Calculated properties

When YAl2 (space group Fd-3m) is calculated with rev-vdW-DF2, the elastic stiffness coefficient c33 is 176 GPa, the elastic stiffness coefficient c44 is 57.7 GPa and the elastic stiffness coefficient c66 is 57.7 GPa.

When MgAl2O4 spinel (space group Fd-3m) is calculated with HSEsol, the highest Γ-point phonon frequency including LO-TO splitting is 869 1/cm.

We ran MS2, Reuss's bound, as under hydrostatic pressure on quartz-type gallium orthoarsenate and found that its bulk modulus is 35 GPa.

In experiments on Sr3Cu2Sc2O5S2 (I4/mmm), the volume is 15.42 Å³/atom (diffraction). When Sr₃Cu₂Sc₂O₅S₂ (space group #139) is calculated with vdW-DF2, the volume per atom is 16.6 Å^3/atom.

We ran HSE06+D3 on europium(III) phosphate (space group #14) and found that its magnetic moment is 1.00 μ_B/atom.

Experimentally, Ga2S3 (γ, F-43m) has a zone-centre LO phonon of 10.8 THz (298 K, infrared reflectivity). We ran r2SCAN+rVV10 on α′-gallium sesquisulfide (space group #9) and found that its highest Γ-point phonon frequency including LO-TO splitting is 434 1/cm.

We ran r2SCAN+D3 on CsYCdSe₃ (space group #63) and found that its heat of formation is -1.61 eV/atom.

When TiB2 (P6/mmm) is measured, the shear modulus is 263 GPa, the Young's modulus is 530 GPa (hexagonal), the Poisson's ratio is 0.11 (AlB2 type), the C11 is 671 GPa (hexagonal), the C12 is 48 GPa (single crystal, dynamic resonance) and the C13 is 98.4 GPa (single crystal, 300 K, rectangular parallelepiped resonance). We ran r2SCAN+rVV10 on hexagonal titanium diboride and found that its polycrystalline shear modulus G is 269 GPa, its Young's modulus of a randomly oriented polycrystal is 603 GPa, its ν (polycrystalline) is 0.119, its elastic stiffness coefficient c11 is 682 GPa, its elastic stiffness coefficient c12 is 67.1 GPa and its elastic stiffness coefficient c13 is 108 GPa.

Experimentally, CsBr (Pm-3m) has a formation enthalpy of -97.7 kcal/mol (298 K). We ran revPBE+D3 on CsCl-type CsBr (space group Pm-3m) and found that its heat of formation is -1.83 eV/atom.

When EuIr₂Si₂ (space group #139) is calculated with HSE06+D3, the spin moment of europium is 6.82 Bohr magnetons.

Experiment gives SrAl2O4 (P21) an optical gap of 6.5 eV (onset of fundamental absorption in VUV spectra). We ran G₀W₀@HSE06 on α-strontium aluminate (at the r2SCAN geometry) and found that its calculated band gap is 7.79 eV.

As measured, Ga2O3 (C2/m) has a bulk modulus of 202 GPa (β). We ran rev-vdW-DF2 on beta-gallium(III) oxide and found that its bulk modulus is 161 GPa.

We ran HSE06 on Y3Sc2Al3O12 (space group Ia-3d) and found that its heat of formation is -3.56 eV/atom.

Measurements on EuVO4 (I41/amd) find a = 7.19, c = 6.33 Å (ZrSiO4 type). When tetragonal europium vanadate (space group #141) is calculated with HSE06+D3, the unit cell dimension a is 7.180 Å and the unit-cell edge length c is 6.311 Å.

Experiment gives MnFe2O4 (Fd-3m) a saturation moment per atom of 0.657 μB (spinel, approximate). We ran optB88-vdW on spinel Mn ferrite (space group #227) and found that its magnetic moment is 0.71 μ_B/atom.

Experiment gives Ge (Fd-3m) a = 5.658 Å (cubic). When germanium is calculated with SCAN, the unit cell dimension a is 5.669 Å.

In experiments on ScCl3 (R-3), a = 6.38, c = 17.78 Å (α-TiCl3 type, X-ray diffraction). When scandium(III) chloride (space group #148) is calculated with r2SCAN, the unit cell dimension a is 6.414 Å and the unit-cell edge length c is 18.350 Å.

When La10OSe14 (I41/acd) is measured, a = 15.92, c = 21.065 Å (293 K, diffraction). We ran vdW-DF-cx on La₁₀OSe₁₄ (space group #142) and found that its unit cell dimension a is 15.806 Å and its unit-cell edge length c is 20.859 Å.

When BaLa₂In₂S₇ (space group #55) is calculated with HSE06, the unit cell dimension a is 11.665 Å, the b is 12.478 Å and the unit-cell edge length c is 4.070 Å.

As measured, Ba2YCu3O7 (Pmmm) has a formation enthalpy of -2660 kJ/mol (solution calorimetry). When YBCO (Ba2YCu3O7) is calculated with PBE, the heat of formation is -1.81 eV/atom.

In the lab, Zn2In2S5 (R3m) shows a volume of 22.00 Å³/atom (diffraction). We ran HSEsol on Zn₂In₂S₅ (space group #160) and found that its volume per atom is 21.5 Å^3/atom.

When AgNbO3 (Pbcm) is measured, the band gap is 2.8 eV (polycrystal, UV-vis absorption). When orthorhombic perovskite silver niobium oxide (space group #57) (at the r2SCAN geometry) is calculated with G₀W₀@r2SCAN, the calculated Eg (direct) is 3.42 eV.

We ran r2SCAN+D4 on gadolinium cuprate (space group #139) (remark: in its own antiferromagnetic order) and found that its magnetic moment is 0.00 μ_B/atom.

When HfAu₃ (space group #59) is calculated with PBE, the volume per atom is 18.4 Å^3/atom.

Experiment gives Cs2CrO4 (Pnma) a formation enthalpy of -1429 kJ/mol, or -2.116 eV/atom (orthorhombic). When caesium chromate (space group #62) is calculated with PBE, the heat of formation is -2.06 eV/atom.

Measurements on Rh2S3 (Pbcn) find a cohesive energy of 4.61 eV per atom. When Rh2S3 (space group Pbcn) is calculated with r2SCAN, the cohesive energy is 4.57 eV/atom.

Experimentally, Cu (Fm-3m) has a longitudinal speed of sound of 4.66 km/s (sheet, grade M-1, acoustic wave velocities), a transverse speed of sound of 2310 m/s (fcc, polycrystal) and a Debye temperature of 315 K (fcc, mean value). When Cu (space group Fm-3m) is calculated with PBE, the longitudinal sound speed cl is 4.87 km/s, the transverse speed of sound is 2.41 km/s and the Debye temperature is 346 K.

When alpha-dibismuth trimolybdenum dodecaoxide is calculated with r2SCAN, the cohesive energy is 5.15 eV/atom.

Experimentally, I (Cmce) has a volume of 41.15 Å³/atom (100 K, diffraction). When orthorhombic I (space group Cmce) is calculated with r2SCAN0, the volume per atom is 44.8 Å^3/atom.

In the lab, Cd (P63/mmc) shows a C33 of 51.3 GPa (hexagonal, single crystal, 293 K, ultrasonic), a C44 of 20.4 GPa (single crystal, 298 K) and a C66 of 37.4 GPa (hcp, single crystal, 298 K). We ran PBE0 on hcp cadmium metal and found that its elastic stiffness coefficient c33 is 54.1 GPa, its elastic stiffness coefficient c44 is 30.5 GPa and its elastic stiffness coefficient c66 is 45.8 GPa.

Experimentally, Lu5Si3 (P63/mcm) has a = 8.21, c = 6.14 Å (Mn5Si3 type). When Lu5Si3 (space group P63/mcm) is calculated with PBE, the unit cell dimension a is 8.226 Å and the unit-cell edge length c is 6.158 Å.

When K2Hg(CN)4 (space group Fd-3m) is calculated with r2SCAN0, the calculated Eg (direct) is 8.64 eV.